DFT-LDA predicts that B2 nickel monoaluminide (uniaxial strain ∥ [111]: +2%) has a V/N of 11.4 Å³/atom. In the lab, unstrained NiAl (Pm-3m) shows a volume of 11.96 Å³/atom (diffraction).
DFT (PBE) predicts that tetragonal strontium zirconium trioxide in I4/mcm (remark: without LO-TO splitting) has a highest phonon wavenumber at q = 0 (without LO–TO splitting) of 775 1/cm.
DFT (PBEsol) predicts that PbLaFeTiO6 in F-43m has a calculated bandgap energy of 0.00 eV.
DFT (PBEsol) predicts that BaSrP4O12 in P2/m (+2.25% [100]/[010] shear strain) has an E_strained − E_unstrained of 2.107 meV atom⁻¹ and a τ of 2.743 GPa.
r2SCAN meta-GGA gives a 2D form of HfZrSe4 (+3% uniaxial strain along the shortest lattice vector) an electron affinity χ of 5.07 eV.
DFT-LDA predicts that Cd2SeTe in P3m1 has a V/N of 30.5 Å³/atom.
MEAM (force field) predicts that PdNi7 in Pmmm (+1.5% biaxial strain in the (001) plane) has an E_strained − E_unstrained of 5.065 meV atom⁻¹ and an average in-plane stress (tensile positive) of 4.660 GPa.
PET-OMat-S (machine-learned potential) predicts that Re3B in Cmcm (-1% equibiaxial strain in (001)) has a V/N of 12.5 Å³/atom. Experimentally, unstrained Re3B (Cmcm) has a volume of 12.21 Å³/atom (diffraction).
HSE06@PBE gives KLiTa2O6 in R3 (+1.2% equibiaxial strain in (0001)) a calculated bandgap energy of 4.45 eV.
DFT (PBE) gives LaLuAl2O6 in Imm2 a calculated density of 7.243 g/cm³, an average distance from each atom to its closest neighbor of 1.986 angstrom, a cell length a of 5.332 angstrom, a lattice parameter b of 7.513 angstrom, a c-axis lattice parameter of 5.310 angstrom and an average nearest-neighbor distance at the 5-coordinate Lu site of 2.263 angstrom.
MACE-MPA-0 (machine-learned potential) gives Fe3Ni5Zn2 in P4/mmm a C44 of 108.6 GPa.
PET-OMat-S (machine-learned potential) gives fluorite-type cobalt disilicide (uniaxial strain ∥ [111]: +1%) (remark: without LO-TO splitting) a highest phonon wavenumber at q = 0 (without LO–TO splitting) of 342 1/cm.
PET-MAD-S 1.6 (machine-learned potential) gives HfTa3Si4 in Pm a VRH shear modulus G of 111.2 GPa and an E_Hill of 279.0 GPa.
SevenNet-l3i5+D3(BJ) (machine-learned potential) gives TiSi4C5 in R3m (at 4 GPa) a V/N of 10.5 Å³/atom.
MS2 gives zinc-blende GaP in F-43m a ΔE (vs. R-3m phase) of -133.9 meV atom⁻¹.
PBE+D3 predicts that α-tin(II) oxide in P4/nmm has a lowest zone-centre optic mode frequency (negative when imaginary) of 100.1 1/cm.
WC predicts that CuAu-I ordered InGaAs2 in P-4m2 has a V/N of 26.0 Å³/atom.
PET-OMat-S (machine-learned potential) predicts that Mg3Cd3Sb4 in P-42m (remark: without LO-TO splitting) has a highest phonon wavenumber at q = 0 (without LO–TO splitting) of 230 1/cm.
SevenNet-l3i5 (machine-learned potential) gives 3C-SiC in F-43m (+3% uniaxial strain along [110]) a V/N of 10.7 Å³/atom. In the lab, unstrained SiC (F-43m) shows a volume of 10.35 Å³/atom (diffraction).
LAK predicts that PbAl2ZrSe6 in I-42m has a calculated minimum direct band gap of 0.282 eV.
DFT (PBE) predicts that ZnLa4HgSe8 in I-4 (+1% equibiaxial strain in (001)) has a strain component in the direction normal to (001) of -1.015 %.
r2SCAN meta-GGA gives damiaoite (PtIn2) a lowest zone-centre optic mode frequency (negative when imaginary) of 136.4 1/cm.
r2SCAN meta-GGA predicts that CdFeNi4O8 in F-43m has a highest spin magnetic moment among all atomic sites of 3.900 μB.
PET-OMat-S (machine-learned potential) gives Na9Pb4 in Cmcm a lowest zone-centre optic mode frequency (negative when imaginary) of 12.17 1/cm.